First-principles data

DFT-PBEsol run on TiNbAl2 (Pmmm) finished: enthalpy of formation = -0.4 eV per atom
DFT-PBEsol run on orthorhombic Ag1 Cu5 Pt2 (No. 65), biaxial ε∥ = -0.75%, (010) plane finished: V/N = 13 Å3/atom
MEAM (force field) run on tetragonal Fe2 Mn1 Ni1 (No. 99) finished: modulus of rigidity (Hill average) = 51.91 GPa, E_VRH = 141.0 GPa, elastic tensor component C11 = 267.9 GPa, elastic tensor component C12 = 87.61 GPa, elastic tensor component C13 = 140.5 GPa, elastic tensor component C33 = 213.2 GPa
DFT-PBE run on GaS (gallium monosulfide), freestanding sheet, uniaxial strain of +1% in the sheet plane, transverse to the shortest primitive vector (remark: without LO-TO splitting) finished: highest phonon wavenumber at q = 0 (without LO–TO splitting) = 355 cm-1
DFT-HSE06 run on MgCdSSe (R3m) finished: calculated minimum vertical band gap = 2.156 eV
PET-OMat-S (machine-learned potential) run on hexagonal Ba1 Cl6 Sr2 (No. 174), biaxial ε∥ = -1.5%, (0001) plane finished: elastic strain energy = 2.555 meV atom⁻¹, average of the two in-plane principal stresses (tension taken as positive) = -1.011 GPa
PBE+D3(BJ) run on Mo3ReS6Se2 (P3m1), +4.5% biaxial strain in the (0001) plane finished: elastic strain energy = 41.22 meV atom⁻¹, average of the two in-plane principal stresses (tension taken as positive) = 7.656 GPa
DFT-PBE run on Fe2RhAl (P4/mmm) finished: N(E) within ~0.2 eV of EF = 0.714 states/eV per atom, Fermi-surface average of vF = 2.957 10⁵ m/s, degree of spin polarisation around EF = 37.38 %, highest spin moment of any atom = 2.175 μ_B
DFT-HSE06 run on monoclinic Mo4 S1 Se5 Te2 (No. 6) finished: calculated band gap Eg = 0.9 eV
DFT-PBE run on Hf2CrN3 (P-3m1), +3% biaxial strain in the (0001) plane finished: N(E) within ~0.2 eV of EF = 0.363 states/eV per atom, highest spin moment of any atom = 1.785 μ_B, elastic strain energy = 27.57 meV atom⁻¹, average of the two in-plane principal stresses (tension taken as positive) = 13.17 GPa
PET-MAD-S 1.6+D3(BJ) (machine-learned potential) run on HfZr2S3Se3 (P3m1), -3% uniaxial strain along [11-20] finished: V/N = 23 Å3/atom
rev-vdW-DF2 run on orthorhombic ordered Sn0.5Si0.5O2 (No. 65), biaxial ε∥ = -0.75%, (001) plane finished: calculated minimum vertical band gap = 1.761 eV
DFT (LDA) run on rhombohedral As1 B1 In1 Sb1 (No. 160) finished: N(E) within ~0.2 eV of EF = 0.366 states/eV per atom, Fermi-surface average of vF = 8.927 10⁵ m/s
PBE+D3(BJ) run on AlCu (Pmmn) finished: V/N = 13 Å3/atom [lab value: AlCu (C2/m): volume 14.03 Å³/atom (diffraction)]
PET-OMAD-S (machine-learned potential) run on ZnSnN2 (R3m) finished: V/N = 14 Å3/atom
DFT-PBEsol run on cubic TlF (thallium monofluoride) (No. 225) (remark: without LO-TO splitting) finished: highest phonon wavenumber at q = 0 (without LO–TO splitting) = 61 cm-1
GFN1-xTB (tight binding) run on cubic BiTe (bismuth monotelluride) (No. 225) finished: V/N = 31 Å3/atom [lab value: volume 33.85 Å³/atom (diffraction)]
SevenNet-0 (machine-learned potential) run on monoclinic Fe2 Ga1 Sb1 (No. 4), biaxial ε∥ = -2.4%, (001) plane finished: elastic strain energy = 7.663 meV atom⁻¹, average of the two in-plane principal stresses (tension taken as positive) = -3.816 GPa
DFT-PBEsol run on monoclinic CuP2 (copper diphosphide) (No. 14), uniaxial [010] strain of +2.4% (remark: without LO-TO splitting) finished: highest phonon wavenumber at q = 0 (without LO–TO splitting) = 482 cm-1 [lab value: CuP2 (monoclinic, P21/c): highest zone-centre phonon 496 cm⁻¹ (film, 300 K, Raman)]
DFT-PBE run on NbP (I41md), -3% biaxial strain in the (001) plane finished: min. optical phonon freq. at Γ (imag. as negative) = 181.7 cm-1
PET-OMat-S (machine-learned potential) run on BaCo2CO (Fmmm) finished: V/N = 17 Å3/atom
DFT (LDA) run on trigonal Mo1 P2 Re1 (No. 164) finished: calculated band gap Eg = 0.0 eV
HSE06@PBE run on monoclinic ordered Ga1.5Al0.5O3 (No. 8), uniaxial [010] strain of +2%, laterally clamped finished: calculated minimum vertical band gap = 4.416 eV [lab value: Ga1.5Al0.5O3 (alloy, monoclinic beta, C2/m): band gap 5.15 eV (film, XPS energy loss onset)]
TPSS run on hexagonal YAlO3 (P63/mmc) finished: calculated band gap Eg = 3.7 eV